indium gallium telluride (InGaTe) (P3m1, #156), +1% [0001] uniaxial strain by LDA -> computed E_gap 0.00 eV
sodium magnesium antimonide (NaMgSb) (P4/nmm, #129) by PBEsol -> volume 27.0 Å3/atom [measured: volume 27.57 Å³/atom (diffraction)]
lanthanum molybdenum nitride (LaMoN3) (Pmc21, #26) by PBEsol (remark: doubtful: it relaxed to a cell whose proportions differ from the given one's by over 8%) -> volume 12.8 Å3/atom
Li3Ti3Ir3SnSi2 (Imm2), +2.25% biaxial strain in the (100) plane, other dimensions held by HSE06 -> computed E_gap 1.72 eV
cobalt nickel silicide (CoNi2Si6) (P-3m1, #164) by PBEsol+DMFT -> computed E_gap 0.00 eV
VPt (P4/nmm) by r2SCAN -> density of states N(E) averaged over approximately E_F ± 0.4 eV 0.836 states/eV per atom, highest Gamma-point phonon wavenumber of the calculated cell 283.7 cm⁻¹
Nb-Ir-Cu-Al compound NbIrCuAl (F-43m, #216) by r2SCAN-L -> E_f -0.51 eV atom⁻¹
chalcopyrite BeGeN2, (001) in-plane biaxial strain of +0.8% by HSE03 -> computed E_gap 4.23 eV [measured: unstrained BeGeN2 (Pmc21): band gap 4.9 eV (powder, diffuse reflectance)]
rock-salt SnTe (Fm-3m, #225), (111) in-plane biaxial strain of +2% by PBEsol -> energy difference ΔE with respect to the unstrained lattice 4.887 meV per atom, average in-plane stress (tensile positive) 1.327 GPa
Mg-Zn-In compound Mg2ZnIn (Cmmm, #65) by HSE06 (remark: doubtful) -> density of states N(E) averaged over approximately E_F ± 0.2 eV 0.271 states/eV per atom
ScGe2TaO8 (I-4) by r2SCAN (remark: without LO-TO splitting) -> ω_max(Γ) 818 cm⁻¹
Zr-Cu-Sn compound ZrCuSn (P-6m2, #187) by r2SCAN -> volume 18.8 Å3/atom
S3Sb6Se2Te4 (Cm, #8) by rVV10 -> volume 30.3 Å3/atom
Mg3Hf2TiIr3Ga3 (Imm2), +3.6% biaxial strain in the (001) plane, other dimensions held by HISS -> computed E_gap 1.39 eV
strontium titanium fluoride (SrTiF5) (C2/c, #15), external pressure of 4.5 GPa by r2SCAN+D3(BJ) -> magnetization M 0.14 μ_B/atom
AlCu2InS2Se2 (P1, #1) by PET-MAD-S 1.6 (machine-learned potential) -> E_f -0.74 eV atom⁻¹